formula  space group  system  method  remark  result  observed
CdS  P63/mmc, hexagonal  +2% isotropic strain within the (11-20) plane  HSE06@PBE  -  computed band gap 1.17 eV  unstrained CdS (phase not stated): band gap 2.42 eV (direct, bulk)
Sn2HfGeAs4  Cm, monoclinic  -  GW (G₀W₀@PBE)  -  computed band gap 0.53 eV  -
MoGeSi  P4/mmm, tetragonal  -  DFT (PBE)  -  density of states within about 0.2 eV of the Fermi level 0.160 states/eV per atom  -
Pb2AlBiO6  Fm-3m, cubic  at 4 gigapascals  DFT (PBEsol)  -  computed smallest direct gap 0.354 eV  -
Ta2WC3  P-3m1, trigonal  -  DFT (r2SCAN)  -  density of states within about 0.2 eV of the Fermi level 0.362 states/eV per atom  -
MnGeO3  R3c, rhombohedral  at 7.5 gigapascals  rigid-ion Morse (force field)  not the ground state; doubtful  volume 9.6 Å³/atom  MnGeO3 (Pbca) at ambient pressure: volume 12.07 Å³/atom (diffraction)
ordered Cd0.5Zn0.5S  Ima2, orthorhombic  -  PET-OMat-S+D3(BJ) (machine-learned potential)  -  volume 22.2 Å³/atom  -
SnSrTi2O6  P4mm  -  DFT (PBEsol)  -  density 5.465 g/cm³; mean distance to the nearest neighbour 2.013 Å; lattice constant a 3.873 Å; lattice constant c 8.063 Å; mean distance from the Sn site to its 12 nearest neighbours 2.799 Å  -
AgAuBr2  P3m1  at 1 GPa  PBE+D3(BJ)  -  volume 25.4 Å³/atom  -
Rb  Im-3m  -  rev-vdW-DF2  -  volume 87.0 Å³/atom  volume 88.70 Å³/atom (90 K, diffraction)
LiAg3O2  Ibam, orthorhombic  -1% isotropic strain within the (001) plane  DFT (PBE)  -  hole mass (harmonic mean over directions) 0.558 m_e; energy relative to the unstrained cell 1.256 meV/atom; mean in-plane stress, positive in tension -1.216 GPa  -
vacancy-ordered double perovskite Rb2SnCl6  -  -  PBEsol+D3(BJ)  -  bulk modulus 19 GPa  -
SrZn2N2  P2/m  +1.6% uniaxial strain along [100]  optB88-vdW  -  volume 15.2 Å³/atom  -
orthorhombic CrAs  -  -1.6% isotropic strain within the (100) plane  DFT (PBE)  -  density of states within about 0.2 eV of the Fermi level 0.509 states/eV per atom; spin polarisation near the Fermi level -9.90 %; largest spin moment on one atom 2.289 μB  unstrained CrAs (MnP type, Pnma): ordered moment 1.7 μB (for Cr)
TiCrSb  P-62m, hexagonal  -  DFT (PBE)  -  formation energy -0.12 eV/atom  -
CsAgO  I4/mmm  at 2 GPa  PBE+D3(BJ)  -  computed smallest direct gap 1.541 eV  -
PbHg4Se5  Imm2, orthorhombic  -  DFT-LDA  -  volume 29.8 Å³/atom  -
SnCdO2  P4mm, tetragonal  -  HSE06@PBE  -  computed smallest direct gap 1.450 eV  -
CoPbH3  Cmcm, orthorhombic  at 4 gigapascals  rVV10  -  volume 10.8 Å³/atom  -
CdAs2  I4122  +2% biaxial strain in the (001) plane  PBE0  -  computed band gap 1.68 eV  unstrained CdAs2 (I4122): band gap 1.0 eV (approximate value, crystalline)
HfPt3Se8  -  sheet, +1.6% biaxial strain in its plane  optB86b-vdW  -  electron affinity 4.81 eV  -
cubic SrTiO3  Pm-3m  started as Pm-3m  RPBE  -  computed band gap 1.92 eV  band gap 3.3 eV (perovskite)
γ-Cu3Sn  -  -  DFT (PBEsol)  -  volume 13.9 Å³/atom  Cu3Sn (Cmcm): volume 14.29 Å³/atom (293 K, diffraction)
InGa2Sb3  P63mc, hexagonal  -  PET-OMat-S+D3(BJ) (machine-learned potential)  -  bulk modulus 45 GPa  -